Formula	Symmetry	Case	measured	Theory	E_f [eV atom⁻¹]
rock-salt ScP	Fm-3m	-	formation enthalpy -343 kJ/mol (298 K, Knudsen effusion at 1767-2209 K)	r2SCAN+rVV10	-1.7
In3P2	Cmc2_1	-	-	r2SCAN+rVV10	-0.3
Sc3GaO4	R3	-	-	r²SCAN	-3.2
Na4WSe4S	P2_1	-	-	r²SCAN	-1.0
CaSmCoRuSi2	P4/nmm	-	-	r²SCAN	-0.7
Sc2B	P-6m2	-	-	r²SCAN	-0.4
Fe2CuGe	P4/mmm	-	-	r²SCAN	0.0
Cu2Zn2O3	P4_2/nmc	-	-	r²SCAN	-1.0
ordered Mg0.5Cd0.5Se	Pna2_1	-	-	r2SCAN+rVV10	-1.1
NiCoIr2O6	Pmn2_1	-	-	r2SCAN+U	-1.0
KMnO2	I-42d	-	-	r²SCAN	-1.9
YAg2ScO4	Pnnm	-	-	r²SCAN	-2.5
LaNiMn2N3	P6322	-	-	r²SCAN	-0.5
MnFe3	Pm-3m	-	-	r²SCAN	0.1
Mn3GeC	Cmcm	-	-	r²SCAN	-0.2
MgCd2FeSn2O8	P222_1	-	-	HSE	-1.7
FeCo2Si5	C2/m	no spin	-	r²SCAN	-0.2
Hf3TiN5	P63/mmc	-	-	r²SCAN	-1.8
PdZrF8	P21/c	-	-	r2SCAN+rVV10	-2.7
Zr7N8	Cmcm	-	-	r²SCAN	-1.9
LiMn7Se8	Fm-3m	-	-	r²SCAN	-0.9
NiFeHfO5	Pbam	-	-	r2SCAN+U	-2.2
Ca5VP4	Pmc21	-	-	r²SCAN	-1.2
NiB8	P-1	-	-	r²SCAN	0.0